DFT results

Crystal  Space group  Case  measured  Functional  Remark  Result
CuAu-ordered Ga2AsSb  P-4m2  +1.2% biaxial strain in the (001) plane  -  DFT (PBEsol)  without LO-TO splitting  highest zone-center phonon 238 cm-1
FeCrSi₂  P2₁, No. 4  -  -  SevenNet-l3i5 (machine-learned potential)  -  volume 11.6 Å³/atom
BiAsS₃  -  freestanding sheet, cell parameters taken from BiSbS₃  -  DFT-LDA  -  calculated band gap 0.75 eV
Ba₂ZrPbO₆  I4/m, No. 87  -  -  DFT (PBEsol)  -  mean electronic relative permittivity 5.309; long-wavelength refractive index (mean over directions) 2.304; birefringence (extraordinary less ordinary index) 0.025; lowest optical phonon at the zone centre (negative if imaginary) 15.75 cm⁻¹
LiBiZr2O6  C2/m  -  -  DFT (r2SCAN)  doubtful  hole mass (harmonic mean over directions) 2.204 m_e
PbSb2O6-type strontium metaantimonate  P3̄1m, No. 162  -3.6% (0001) biaxial strain, out-of-plane dimension fixed  unstrained SrSb2O6 (P-31m): band gap 5.0 eV (powder, optical)  DFT (PBE)  -  calculated band gap 3.47 eV
HfGeTi₂O₈  Pmm2, No. 25  -  -  rev-vdW-DF2  -  calculated band gap 2.25 eV
W₂MoO₉  Cmmm, No. 65  -  -  DFT (PBEsol)  -  calculated band gap 0.24 eV
AlGe₂TaO₆  Fm3̄m, No. 225  -  -  DFT-LDA  -  electron effective mass 0.27 m_e
FeCoPtNi  Pmmm  at 4.5 GPa  -  MACE-MPA-0 (machine-learned potential)  -  volume 12.3 Å³/atom
Cd7HgS8  Cm  -1% biaxial strain in the (010) plane  -  Stillinger-Weber (force field)  -  volume 24.5 Å³/atom
VTaC₂  R3̄m, No. 166  (0001) biaxial strain, ε = -0.5%  -  optB86b-vdW  -  calculated band gap 0.00 eV
ordered In₀.₅Al₁.₅O₃  R3, No. 146  -  -  DFT (PBEsol)  doubtful  hole mass (harmonic mean over directions) 2.101 m_e
AuCuIn₂  P3̄m1, No. 164  -  -  MS2  doubtful: it includes the strain energy of another functional's geometry  formation energy -0.12 eV/atom
TiWNbCo₉  P4mm, No. 99  -  -  MACE-MPA-0 (machine-learned potential)  -  shear modulus (Hill average) 118.2 GPa; Young's modulus (Hill average) 301.0 GPa; elastic constant C11 339.1 GPa; elastic constant C12 167.1 GPa; elastic constant C13 163.2 GPa; elastic constant C33 330.8 GPa
K₃Mo₂O₇Cl  P6₃/mmc, No. 194  -  -  PET-OMat-S (machine-learned potential)  -  lowest optical phonon at the zone centre (negative if imaginary) 33.38 cm⁻¹
Hf₃Ta₂NbC₆  C2/m, No. 12  (001) biaxial strain, ε = +1%  -  DFT (PBE)  -  density of states within about 0.4 eV of the Fermi level 0.289 states/eV per atom; energy relative to the unstrained cell 4.094 meV/atom; mean in-plane stress, positive in tension 5.573 GPa
PtAgCuAl  Pmmm, No. 47  under uniaxial strain of +1.6% in the [010] direction  -  DFT (r2SCAN)  -  longest distance from Pt to its first shell of neighbours 2.872 Å; mean transverse strain -0.691 %
Ta5WN6  Pmm2  -  -  PET-OMAD-S (machine-learned potential)  -  shear modulus (Hill average) 198.3 GPa; Young's modulus (Hill average) 494.5 GPa; Poisson's ratio (Hill average) 0.247; longitudinal speed of sound in a polycrystal 6.193 km/s; transverse speed of sound in a polycrystal 3.589 km/s; elastic Debye temperature 540.8 K
GaAlO₃  R3m, No. 160  -  GaAlO3 (alloy, R-3c): band gap 6.45 eV (film, XPS energy-loss onset)  GW (G0W0 from PBEsol)  -  calculated smallest direct gap 3.899 eV
Pb₃Sn₂ZnS₆  P4mm, No. 99  -  -  HSEsol  -  calculated smallest direct gap 0.586 eV
V3Pd12Cu8P6  Fm-3m  -  -  DFT (PBE)  -  magnetic moment 0.07 μB/atom
RuB₄ (ruthenium tetraboride)  Pnnm, No. 58  under uniaxial strain of -1.2% in the [100] direction  -  PET-OMAD-S (machine-learned potential)  -  volume 8.1 Å³/atom
1T-SnSe2  P-3m1  -2% biaxial strain in the (0001) plane  -  PBE+D3(BJ)  -  strain normal to the (0001) plane 2.050 %
WCrO₆  P4mm, No. 99  cell parameters taken from WMoO₆  -  hybrid DFT (HSE06)  doubtful: the gap is so narrow that the bands may be crossed or inverted  calculated band gap 0.05 eV
HgMnS₂  Cm, No. 8  -  -  DFT (PBE)  -  formation energy -0.35 eV/atom
ordered Sc₀.₈Ga₀.₂N  R3̄m, No. 166  -  -  PET-MAD-S 1.6 (machine-learned potential)  -  lowest optical phonon at the zone centre (negative if imaginary) 97.99 cm⁻¹
2H-tungsten telluride  -  -  -  rVV10  -  elastic constant C33 50.10 GPa; elastic constant C44 16.25 GPa; Poisson's ratio (Hill average) 0.218
low quartz (silicon dioxide)  -  -  density 2.65 g/cm³ (α-quartz (low quartz)), a = 4.913, c = 5.405 Å (alpha-quartz, powder XRD)  DFT (PBE)  -  density 2.488 g/cm³; mean distance to the nearest neighbour 1.626 Å; lattice constant a 5.021 Å; lattice constant c 5.510 Å; shortest distance from Si to another atom 1.626 Å
CrMoN₂  P3̄m1, No. 164  (101̄0) biaxial strain, ε = +1%  -  DFT-LDA  doubtful  density of states within about 0.2 eV of the Fermi level 0.697 states/eV per atom; mean Fermi velocity 4.276 10⁵ m/s
TaPd  P4/nmm  -  -  optB88-vdW  -  calculated band gap 0.00 eV
TaVS₅  I4mm, No. 107  cell parameters taken from TaNbS₅  -  DFT (PBEsol)  -  magnetic moment 0.08 μB/atom